Calculated properties

In the lab, Ba1 Mn1 Sb2 (I4/mmm) shows an ordered moment of 3.95 μB (for Mn, at 4 K, by neutron diffraction, on a single crystal).
Task: estimate the r2SCAN+rVV10 result for orthorhombic Ba1 Mn1 Sb2 (Imm2, no. 44).
Answer: largest atomic moment 4.18 μB, magnetisation 0.00 T and lead of parallel spins over the best other order -316 meV per magnetic atom

Task: estimate the r²SCAN result for cubic Ag1 La1 Li1 Mg1 (F-43m, no. 216).
Answer: computed band gap 0.0 eV

Task: estimate the r²SCAN result for Ba2ZnO2Br2 (C2/m).
Answer: shear modulus 18 GPa and Young's modulus 46 GPa

Task: estimate the r2SCAN+rVV10 result for trigonal N2 Na2 Sn1 (P-3m1, no. 164).
Answer: magnetic moment 0.0 μB per atom